Computed values

| Compound | Space group | Method | Result | measured |
|---|---|---|---|---|
| GaCu2Zr2 | P4/mbm | DFT (r2SCAN) | size of the Cu NMR quadrupolar coupling CQ 9.38 MHz; maximum copper nuclear quadrupole resonance (NQR) frequency 5.33 MHz; EFG Vzz (Ga) 3.69 ×10²¹ V/m²; electric field gradient asymmetry η at the gallium nucleus 0.00; size of the Ga NMR quadrupolar coupling CQ 15.2 MHz; maximum gallium nuclear quadrupole resonance (NQR) frequency 7.62 MHz | - |
| Pb2Rb2CsBr7 | C2/m | r²SCAN+rVV10 shifted to the HSE06 gap | static index of refraction (electronic only) 1.95; high-frequency dielectric constant ε∞ 3.82; 589 nm refractive index 2.09; birefringence in the long-wavelength limit 0.056; birefringence at a wavelength of 589 nm 0.115; photon energy hν at the 1 per micron onset of direct absorption 2.61 eV | - |
| La8Ru2Zn | C2/m | DFT (r2SCAN) | density of states at the Fermi energy 0.97 per eV per atom | - |
| Ce2AsI2 | P-3m1 | r²SCAN+rVV10 | cell volume per atom 35.3 Å3/atom | - |
| CuRu6P4 | P-6m2 | DFT (r2SCAN) | Ru 4d electron count per atom (filled states) 7.3; normalized first moment of the occupied Ru 4d projected density of states about EF -2.83 eV; Cu 3d electron count per atom (filled states) 9.8; normalized first moment of the occupied Cu 3d projected density of states about EF -2.28 eV; P 3p electron count per atom (filled states) 3.4; normalized first moment of the occupied P 3p projected density of states about EF -5.20 eV | - |
| C13H14BrNO3 | C2 | r²SCAN+rVV10 | average electron effective mass 3.40 mₑ | - |
| Al4Fe7Ge6 | Im-3m | DFT (r2SCAN) | ε′(633 nm) 11; ε2 at 633 nm 26 | - |
| Co4Fe3Ge2 | P-3m1 | DFT (r2SCAN) | μ_0M_s 1.62 T; spin polarization at the Fermi level -41 % | - |
| Np2BaS4 | Cmcm | r²SCAN+rVV10 | minimum Np–S interatomic distance 2.72 Å; minimum Ba–S interatomic distance 3.07 Å | - |
| Ba3AlSn3 | C2/m | DFT (r2SCAN) | ρλ along the worst axis 222 ×10⁻¹⁶ Ω m² | - |
| Au2Rh3Ba8 | C2/m | DFT (r2SCAN) | D(EF) with spin-orbit interaction 0.54 per eV per atom | - |
| LiCoSO5H | P2_1/c | r²SCAN+U | O 2p electron count per atom (filled states) 5.0; mean energy of the filled oxygen 2p states measured from the valence band edge -4.00 eV | - |
| RbK2H3 | Immm | DFT (r2SCAN) | Rb 4p electron count per atom (filled states) 6.0; mean energy of the filled rubidium 4p states measured from the valence band edge -10.31 eV; K 3p electron count per atom (filled states) 6.0; mean energy of the filled potassium 3p states measured from the valence band edge -13.03 eV; H 1s electron count per atom (filled states) 1.6; mean energy of the filled hydrogen 1s states measured from the valence band edge -0.37 eV | - |
| La2MnPd3Sn4 | P-4m2 | DFT (r2SCAN) | size of the Mn NMR quadrupolar coupling CQ 8.05 MHz; maximum manganese nuclear quadrupole resonance (NQR) frequency 2.42 MHz | - |
| C14H10N2O | P-1 | r²SCAN+rVV10 | N 2p electron count per atom (filled states) 3.7; mean energy of the filled nitrogen 2p states measured from the valence band edge -4.69 eV | - |
| NbLi6RbO6 | R-3m | DFT (r2SCAN) | effective mass of electrons in the (001) plane 5.5 mₑ; effective electron mass in the c direction 5.3 mₑ | - |
| GeO2 | Ima2 | DFT (r2SCAN) | shear modulus 15.7 GPa; modulus of elasticity in tension 39.8 GPa; transverse contraction ratio 0.27; mass density 3.01 g/cm^3; bulk modulus under hydrostatic loading 20.7 GPa; A^U 2.9 | GeO2 (P42/mnm): bulk modulus = 259 GPa (single crystal, ultrasonics); GeO2 (amorphous): shear modulus = 18 GPa, Young's modulus = 43 GPa, Poisson's ratio = 0.192; GeO2 (α): density = 6.239 g/cm³ |
| IrCoCa2O6 | P2_1/c | r²SCAN+U | EFG Vzz (Ca) -2.30 ×10²¹ V/m²; electric field gradient asymmetry η at the calcium nucleus 0.26; size of the Ca NMR quadrupolar coupling CQ 2.27 MHz; maximum calcium nuclear quadrupole resonance (NQR) frequency 0.482 MHz; EFG Vzz (Co) 9.21 ×10²¹ V/m²; electric field gradient asymmetry η at the cobalt nucleus 0.47 | - |
| TaS2BrCl | P-1 | r²SCAN+rVV10 shifted to the HSE06 gap | calculated E_onset − Eg 0.34 eV; photon energy hν at the 10 per micron onset of direct absorption 4.05 eV; 589 nm absorption coefficient due to k-conserving transitions 0.00 per μm; η_max of an ideal 0.5 μm thick solar cell (direct transitions only) 8.8 % | - |
| Ti2NiAl3 | P63/mmc | DFT (r2SCAN) | interband contribution to ε2 at 0.5 eV 58; interband contribution to ε2 at 0.75 eV 51; interband contribution to ε2 at 1 eV 33; interband contribution to ε2 at 1.25 eV 25; interband contribution to ε2 at 1.5 eV 26; interband contribution to ε2 at 2 eV 21 | - |
| Heusler SnNi2Li | - | DFT (r2SCAN) | incompressibility 124 GPa | - |
| ThBaTl2Se4 | P2/m | r²SCAN+rVV10 shifted to the HSE06 gap | 589 nm refractive index along an indicatrix axis inclined at 35° to a 2.85; n (E ∥ b, λ = 589 nm) 2.91; n at 589 nm along the indicatrix axis 16° from the crystallographic c axis 3.04 | - |
| monoclinic Ga2S3 | Cc | DFT (r2SCAN) | mean Bader charge on gallium atoms 1.32 e; mean Bader charge on sulfur atoms -0.88 e | - |
| MgHoDyS4 | Imma | DFT (r2SCAN) | energy offset between the first and second valence bands 0.00 eV | - |